Compound	Space group	Theory	Largest atomic spin magnetic moment [Bohr magnetons]	experimental value
CaMnAsBi	I4/mmm	HSE03	4.125	-
paraelectric hexagonal MnYO₃	P6₃/mmc	revTPSS	3.718	MnYO3 (hexagonal ferroelectric, P63cm): ordered moment 3 μB (for Mn, neutron diffraction)
Cr₄ZnCoO₈	F-43m	HSE06 hybrid DFT	2.910	-
Al₄Mn₂V	Cmmm	GGA-PBE	1.830	-